Experimentally, undoped GdSF (P4/nmm) has a band gap of 2.53 eV (optical absorption edge).
Q: What does DD-r²SCANH give for neutral Li<sub>i</sub> in gadolinium fluorosulfide (GdSF) (P4/nmm) (24-atom cell) (remark: doubtful: the run may have ended in a false, metastable or unconverged electronic or spin state)?
A: The calculated maximum bandgap in the neighbourhood of the Fermi energy is 1.971 eV, the calculated E<sub>gap</sub> (HOMO-LUMO) is 0.000 eV and the M<sub>tot</sub> per cell is 56 Bohr magnetons.